DFT results

Compound, Symmetry, measured, Functional, Heat of formation [eV atom⁻¹]
orthorhombic lanthanum tritelluride (LaTe₃), "Cmcm, #63", -, r2SCAN+rVV10, -1.25
tetragonal Y₂FeS₅, "I4/mmm, #139", -, r2SCAN+rVV10, -1.41
triclinic Al₃NbO₆, "P1̄, #2", -, DFT (r2SCAN), -3.02
monoclinic LaBi₃O₆, "P2/c, #13", -, r2SCAN+rVV10, -1.93
rhombohedral ScC₃Bi₄, "R3̄m, #166", -, r2SCAN+rVV10, -0.05
monoclinic YPtCrO₅, "P2₁/c, #14", -, r2SCAN+U, -2.28
monoclinic GeTeSe₄, "P2₁/m, #11", -, r2SCAN+rVV10, -0.13
orthorhombic Cu₅InSe₄, "Pmc2₁, #26", -, r2SCAN+rVV10, -0.27
CrRuPt4, Pmmm, -, DFT-PBEsol, -0.13
cubic ScNiCuGa, "F4̄3m, #216", -, revTPSS, -0.48
tetragonal AuInHfO₅, "P42₁2, #90", -, DFT (r2SCAN), -1.94
rhombohedral Cd₃IrO₆, "R3̄, #148", -, DFT (r2SCAN), -1.05
YIn3O6, Pcca, -, DFT (r2SCAN), -2.33
rhombohedral rhodium sesquisulfide (Rh₂S₃), "R3̄c, #167", "Rh2S3 (Pbcn): formation enthalpy = -260 kJ/mol (298 K, thermochemical tables)", r2SCAN+rVV10, -0.64
monoclinic Sc₃MgPtP₅, "Cm, #8", -, r2SCAN+rVV10, -1.12
AgH2F3, C2/c, -, DFT (r2SCAN), -1.50